DFT results

We ran HSE06 on Bi substituting for Pb in PbS in P63/mmc (1 in 18) and found that its calculated largest eigenvalue gap in the neighborhood of the Fermi level is 0.325 eV and its calculated HOMO-LUMO energy gap ΔEHL is 0.000 eV. In the lab, undoped PbS (NaCl type, Fm-3m) shows a band gap of 0.42 eV (300 K, direct). We ran DD-RSH-CAM on CoPS in P213 and found that its calculated largest eigenvalue gap in the neighborhood of the Fermi level is 2.343 eV and its calculated HOMO-LUMO energy gap ΔEHL is 2.343 eV. Experimentally, CoPS (pyrite-type derivative, tetragonal) has a band gap of 0.4 eV (298 K). When a neutral C vacancy in K2CO3 in P21/c (24-atom cell) is calculated with PBEsol, the calculated largest eigenvalue gap in the neighborhood of the Fermi level is 2.326 eV and the calculated HOMO-LUMO energy gap ΔEHL is 2.326 eV. We ran HSE06 on Cu_Zn (site 3 of 3) in Ag2 Cd1 Ga2 S8 Zn3 in #1 (1 in 6) and found that its calculated largest eigenvalue gap in the neighborhood of the Fermi level is 1.582 eV, its calculated HOMO-LUMO energy gap ΔEHL is 0.775 eV, its total spin moment per cell is 1 Bohr magnetons and its maximum local spin moment is 0.505 Bohr magnetons. We ran HSE06 on Cu2 Mn1 Se4 Si1 in #121 and found that its calculated largest eigenvalue gap in the neighborhood of the Fermi level is 1.822 eV, its calculated HOMO-LUMO energy gap ΔEHL is 1.822 eV and its maximum local spin moment is 4.529 Bohr magnetons. We ran HISS on neutral Pd_Se (3-fold site) in a sheet of Pd2 Se3 (20-atom cell) and found that its calculated largest eigenvalue gap in the neighborhood of the Fermi level is 1.297 eV and its calculated HOMO-LUMO energy gap ΔEHL is 1.297 eV. We ran r2SCAN on Cd substituting for Cu in CuGa3As2Se2 in P-4m2 (1 in 4) and found that its calculated largest eigenvalue gap in the neighborhood of the Fermi level is 0.258 eV and its calculated HOMO-LUMO energy gap ΔEHL is 0.000 eV. We ran HSE06+D3(BJ) on H_O in hexagonal mercury(II) oxide (8.33% H) and found that its calculated largest eigenvalue gap in the neighborhood of the Fermi level is 2.284 eV and its calculated HOMO-LUMO energy gap ΔEHL is 0.000 eV. As measured, undoped HgO (Pnma) has a band gap of 1.9 eV (powder). We ran DD-r²SCANH on neutral V_Te (next to 1 Ca, 2 Pb and 3 Sr) in Ca1 Pb1 Sr2 Te4 in #10 (32-atom cell) and found that its calculated largest eigenvalue gap in the neighborhood of the Fermi level is 1.614 eV and its calculated HOMO-LUMO energy gap ΔEHL is 1.614 eV. We ran PBEsol on a 2D slab of Ga2 In1 Te3 and found that its calculated largest eigenvalue gap in the neighborhood of the Fermi level is 1.429 eV and its calculated HOMO-LUMO energy gap ΔEHL is 1.429 eV. We ran HSE06 on Ge_C in Al4CO4 (aluminum tetraoxycarbide) in #36 (1 in 6) and found that its calculated largest eigenvalue gap in the neighborhood of the Fermi level is 3.833 eV and its calculated HOMO-LUMO energy gap ΔEHL is 3.833 eV. We ran HISS+SOC on neutral V_S (site 1 of 4) in Mo2 S8 Sn1 W1 in #187 (48-atom cell) and found that its calculated largest eigenvalue gap in the neighborhood of the Fermi level is 0.631 eV and its calculated HOMO-LUMO energy gap ΔEHL is 0.631 eV.